Calculated properties

Task: estimate the DFT-LDA result for the (110) face of ScGaAl2N4 (space group P4mm, no. 99) (d_slab = 10.7 Å).
Answer: ionization potential (IP) 4.45 eV

Q: What does HSEsol give for the (100) face of InGa2As3 (space group Imm2, no. 44) (d_slab = 8.2 Å)?
A: The electron affinity χ is 3.72 eV.

Q: What does PET-MAD-S 1.6 (machine-learned potential) give for a neutral Si vacancy (site 1 of 2) in NbTi3Si4 (space group Pmmm, no. 47) (+1% biaxial epitaxial strain on (001) (ordered-phase indexing), 32-atom simulation cell, elemental phases as reference)?
A: The E_form is 1.40 eV.

Q: What does DFT (PBEsol) give for a neutral Co vacancy in ScCoTe (space group P-43m) (24-atom cell) (remark: doubtful: the average over energy may be far from the value at the Fermi level itself, and can even change the other way)?
A: The density of states N(E) averaged over approximately EF ± 0.4 eV is 0.578 states/eV per atom.

Q: What does r2SCAN+SOC give for TiGeSi (space group F222, no. 22)?
A: The density of states N(E) averaged over approximately EF ± 0.4 eV is 0.343 states/eV per atom.

Q: What does MEAM (force field) give for MnFe3 (space group C2/m, no. 12) (remark: without LO-TO splitting)?
A: The maximum zone-center phonon frequency (no LO-TO splitting) is 247 cm-1.

Task: estimate the DFT (PBE) result for the (11-20) face of wurtzite aluminum arsenide (d_slab = 8.0 Å).
Answer: ionization potential (IP) 5.50 eV
Experimentally, AlAs (F-43m) has an ionisation energy of 6 eV.

Task: estimate the r2SCAN meta-GGA result for a neutral La vacancy in LaRu2As2 (space group I4/mmm) (25-atom cell, from the pure elements).
Answer: E_form 3.54 eV

Q: What does DFT (PBEsol) give for Pt6Ge2Si (space group P-6, no. 174)?
A: The density of states N(E) averaged over approximately EF ± 0.4 eV is 0.211 states/eV per atom.

Task: estimate the PET-OMat-S+D3(BJ) (machine-learned potential) result for BiSbSeTe2 (space group R3m, no. 160).
Answer: polycrystalline shear modulus in the Voigt-Reuss-Hill approximation 22.04 GPa, VRH Young's modulus 56.62 GPa, elastic tensor component C11 82.02 GPa, elastic tensor component C12 25.85 GPa, elastic tensor component C13 33.03 GPa and elastic tensor component C33 52.43 GPa

Task: estimate the DFT-LDA result for a sheet of 3R-NbS2 (space group R3m) (2 layers).
Answer: density of states N(E) averaged over approximately EF ± 0.2 eV 0.915 states/eV per atom

Task: estimate the DFT (PBEsol) result for the (11-20) face of ScBC (space group P63/mmc, no. 194) (d_slab = 7.3 Å).
Answer: work function Φ 3.55 eV

Task: estimate the DFT (PBEsol) result for the (001) face of alpha-PbO2-type tin dioxide (d_slab = 5.3 Å).
Answer: ionization potential (IP) 7.40 eV
In experiments on SnO2 (P42/mnm), the ionisation energy is 8.6 eV.

Q: What does SevenNet-l3i5 (machine-learned potential) give for the (001) face of white tin (tin) (d_slab = 11.3 Å)?
A: The surface energy is 0.25 J/m2.
Experimentally, Sn (I41/amd) has a mean surface energy of 0.68 J/m² (at the melting point).

Task: estimate the LAK result for Hf3S2Se3Te (space group P3m1, no. 156) (remark: doubtful).
Answer: density of states N(E) averaged over approximately EF ± 0.4 eV 0.117 states/eV per atom

Q: What does DFT-LDA give for rock-salt PbSe (space group Fm-3m)?
A: The volume is 27.7 Å³/atom.
In the lab, it shows a volume of 28.67 Å³/atom (298 K, diffraction).